According to evGW@r2SCAN, C4H9NO2Te (P-1) has a computed Eg^dir of 6.073 eV.

According to LDA+U, MgCdZn2O4 (R3m) has a computed Eg^dir of 0.672 eV.

At the AM05 level, SrCa4Bi2O2 (Pmm2) shows a computed Eg^dir of 0.463 eV.

According to HSE06 hybrid DFT, Ge2Bi2Te5 (Cm) has a computed Eg^dir of 0.595 eV.

According to MN15, SnMgS2 (I-42d) has a computed Eg^dir of 3.069 eV.

At the HSE06 hybrid DFT level, ZnHg2S2Se (Cmc21) (on the lattice of CdHg2S2Se) shows a computed Eg^dir of 0.831 eV.

According to HSE06 hybrid DFT, CdSnZn2O4 (P2/m) has a computed Eg^dir of 1.852 eV.

At the rVV10 level, C9H5N (P-1) (pressure: 0.5 GPa) shows a computed Eg^dir of 2.829 eV.

According to r2SCAN meta-GGA, InPbI3 (Cmcm) has a computed Eg^dir of 2.267 eV.

According to AM05, BiSF (P4/nmm) has a computed Eg^dir of 1.753 eV.

At the DFT-LDA level, C6H2Ga2Cl2O4 (P-1) shows a computed Eg^dir of 1.413 eV.

According to optB88-vdW, C18H14N2O2S2 (P21/c) has a computed Eg^dir of 1.963 eV. Measurements on it find an optical gap of 2.46 eV (diffuse reflectance).

According to HSE06 hybrid DFT, In5GaAlN7 (R3m) (under uniaxial strain of -1.5% in the [0001] direction) has a computed Eg^dir of 1.802 eV.

According to HSE06 hybrid DFT, B5AlN4P2 (R3) ((0001) biaxial strain, ε = -0.5%) has a computed Eg^dir of 3.583 eV, a directionally averaged hole effective mass (harmonic mean) of 0.765 m_e, an energy relative to the unstrained structure of 1.034 meV/atom and a mean in-plane stress (negative in compression) of -3.533 GPa.

According to LC-ωPBE, bcc sulfur hexafluoride (pressure: 8 GPa) has a computed Eg^dir of 15.61 eV.

At the DD-RSH-CAM level, Zn2HgP6F6 (C2/m) shows a computed Eg^dir of 2.079 eV.

According to HSE06 hybrid DFT, CsKInBi (R3m) (pressure: 2 GPa) has a computed Eg^dir of 1.092 eV and a directionally averaged hole effective mass (harmonic mean) of 0.580 m_e.

According to GW (G₀W₀@HSE06), NaLiV2Se3S (C2/m) ((001) biaxial strain, ε = -1.5%) has a computed Eg^dir of 1.163 eV.

According to HSE06+D3, CO (Pnma) (at 2 GPa) has a computed Eg^dir of 6.866 eV.

According to HSE06 hybrid DFT, Sn5SSe3Te (I4mm) (keeping the Pb5SSe3Te lattice) has a computed Eg^dir of 0.489 eV.

According to GGA-PBEsol, La2ScLuO6 (Pm) (keeping the La2YLuO6 lattice) has a computed Eg^dir of 3.917 eV.

At the rVV10 level, C2H10N2OS3W (P21/c) shows a computed Eg^dir of 2.470 eV.

At the r2SCANh level, ZnHg2Te3 (Cmc21) shows a computed Eg^dir of 0.712 eV.

According to GGA-PBEsol, NiCdC6N6 (Fm-3m) has a computed Eg^dir of 3.621 eV.